DFT results

| Compound | Symmetry | Functional | Result | experimental value |
|---|---|---|---|---|
| tetragonal La2YRh4Sn3 | P-4m2 | r2SCAN meta-GGA | minimum Rh–Sn interatomic distance 2.61 Å; minimum Y–Rh interatomic distance 2.78 Å; minimum La–Sn interatomic distance 3.39 Å | - |
| orthorhombic Hf2RhIrGe2 | Pmc21 | r2SCAN meta-GGA | formation energy from the elements -0.92 eV/atom | - |
| C5H3NO3S | Pna21 | r2SCAN+rVV10 | mean atomic volume 11.3 A^3/atom | volume 11.80 Å³/atom (100 K, diffraction) |
| tetragonal EuBi2O4Cl | P4/mmm | r2SCAN meta-GGA | 6p orbital population per Bi atom (occupied states) 1.4; barycentre of the filled part of the Bi 6p band referenced to the valence band edge E_v -3.63 eV; 2p orbital population per O atom (occupied states) 4.9; barycentre of the filled part of the O 2p band referenced to the valence band edge E_v -2.49 eV; 3p orbital population per Cl atom (occupied states) 5.6; barycentre of the filled part of the Cl 3p band referenced to the valence band edge E_v -2.21 eV | - |